Within MACE-MPA-0 (machine-learned potential), C1 Cr2 Fe2 (#123) is found to have a bulk modulus of 188 GPa.
rhombohedral BiAlO3 (R3c) (-0.75% biaxial strain in the (0001) plane) was studied in r²SCAN+D4, where its electron effective mass equals 0.37 m_e.
Within SevenNet-0 (machine-learned potential), Ag11 Cu1 Sn4 (#6) is found to have a bulk modulus of 74 GPa.
CsAlH4 (I-4m2) (on the lattice of RbAlH4) was studied in HSE06@PBE, where its calculated band gap equals 5.33 eV.
Within GGA-PBE, chalcopyrite beryllium silicon nitride (#122) (+2.4% uniaxial strain along [001], other dimensions held) (remark: without LO-TO splitting) is found to have a highest zone-center phonon of 847 cm-1.
Within GGA-PBE, LuNaSSe (I41md) (+1% uniaxial strain along [110]) is found to have a static dielectric constant of 23.7.
Within r2SCAN meta-GGA, SrSO3 (P21/m) is found to have a volume of 14.1 Å³/atom.
VWCAs (R3m) was studied in PET-OMAD-S (machine-learned potential), where its lowest optical phonon at the zone centre (negative if imaginary) equals 114.5 cm⁻¹.
antiperovskite Fe3ZnN was studied in GGA-PBE (remark: doubtful), where its volume equals 10.7 Å³/atom.
Within WC, Cd1 Pb1 S1 Se1 (#25) is found to have a density of states within about 0.2 eV of the Fermi level of 0.103 states/eV per atom.
Within GGA-PBE, carborundum (#194) (+2% uniaxial strain along [11-20]) is found to have a volume of 8.6 Å³/atom. Experimentally, unstrained SiC (R3m) has a volume of 10.33 Å³/atom (diffraction).
ordered Si0.5Ge0.5 (#51) (+1.2% biaxial strain in the (100) plane) was studied in GGA-PBE, where its calculated smallest direct gap equals 0.600 eV.
Within HSE06@PBE, Al1 Ga2 In3 P6 (#157) (+1% biaxial strain in the (0001) plane) is found to have a calculated smallest direct gap of 1.658 eV.
Ge1 Si2 (#12) (-1.5% biaxial strain in the (001) plane) was studied in GGA-PBE, where its calculated band gap equals 0.36 eV.
Mo1 O6 Re1 (#99) was studied in GGA-PBEsol, where its volume equals 13.5 Å³/atom.
Ba1 Fe2 Hf1 O6 (#146) was studied in GGA-PBEsol, where its lattice constant a equals 5.416 Å, its lattice constant c equals 14.26 Å, its density equals 7.200 g/cm³, its mean distance to the nearest neighbour equals 2.021 Å, its shortest distance from Ba to its first shell of neighbours equals 2.585 Å and its longest distance from Ba to its first shell of neighbours equals 2.886 Å.